DFT results

compound; symmetry; case; functional; remark; highest zone-center phonon [cm⁻¹]; lab value
zinc-blende InAs; F-43m; (001) biaxial strain, ε_∥ = -2.4%, ε_⊥ = 0; LDA; without LO-TO splitting; 230; unstrained InAs (F-43m): highest zone-centre phonon = 217 cm⁻¹ (at room temperature, by Raman scattering)
HfTe2; P-3m1; (0001) biaxial strain, ε_∥ = +2%, ε_⊥ = 0; PBE+D3(BJ); without LO-TO splitting; 178; -
In2NiCo; P4/mmm; ε_biax = -2.4% in the (001) plane; MACE-MPA-0 (machine-learned potential); without LO-TO splitting; 182; -
wurtzite CuCl; P63mc; +1.5% biaxial strain in the (0001) plane; GFN1-xTB (tight binding); without LO-TO splitting; 251; unstrained CuCl (F-43m): highest zone-centre phonon = 166 cm⁻¹ (4.2 K, inelastic neutron scattering)
Al3PAs2; I-4m2; -; LDA; without LO-TO splitting; 428; -
NbV2TiO8; Pm; -; PET-OMat-S (machine-learned potential); "doubtful: it relaxed to a cell whose proportions differ from the given one's by over 8%; without LO-TO splitting"; 853; -
Cd3Se2Te; Cmc2_1; ε_[100] = -2.4%, uniaxial; r2SCAN; without LO-TO splitting; 186; -
wurtzite AlAs; P63mc; +2.4% biaxial strain in the (10-10) plane; PBEsol; without LO-TO splitting; 346; unstrained AlAs (zinc blende, F-43m): highest zone-centre phonon = 363 cm⁻¹ (Raman)